DFT results

| Compound | Space group | Theory | Modulus of rigidity [GPa] | Young modulus [GPa] | Negative ratio of transverse to axial strain | ρ [g cm⁻³] | Inverse volume compressibility [GPa] | Universal anisotropy index A^U | experiment |
|---|---|---|---|---|---|---|---|---|---|
| TlTcF6 (thallium technetium fluoride) | R-3m, #166 | r2SCAN meta-GGA | 5.7 | 15.6 | 0.37 | 5.40 | 20.2 | 4.0 | - |
| CaZnNiF6 (calcium zinc nickel fluoride) | P4_2nm, #102 | r²SCAN+U | 32.2 | 87.2 | 0.35 | 4.04 | 99.1 | 2.6 | - |
| intermetallic Ta4WIr5 | P4/mmm, #123 | r2SCAN meta-GGA | 131 | 345 | 0.31 | 19.9 | 308 | 0.80 | - |
| Cu2Sr2TeSF2 | P4mm, #99 | r2SCAN meta-GGA | 27.8 | 72.9 | 0.31 | 5.54 | 64.3 | 0.59 | - |
| GeSb4Te4 | P-3m1, #164 | r²SCAN+rVV10 | 25.2 | 61.5 | 0.22 | 6.40 | 33.9 | 2.5 | GeSb4Te4 (trigonal): density 6.507 g/cm³ (calculated from X-ray cell) |
| HfNi3 | R-3m | r2SCAN meta-GGA | 91.9 | 239 | 0.30 | 11.7 | 201 | 0.12 | - |
| chromium dichloride (CrCl2) | Pnnm, #58 | r²SCAN+U | 12.5 | 31.3 | 0.25 | 2.90 | 17.3 | 2.1 | density 2.88 g/cm³ (298 K) |
| α-zinc pyrovanadate | C2/c, #15 | r2SCAN meta-GGA | 31.8 | 81.5 | 0.28 | 3.95 | 51.2 | 1.2 | bulk modulus 58 GPa (powder, synchrotron XRD under pressure) |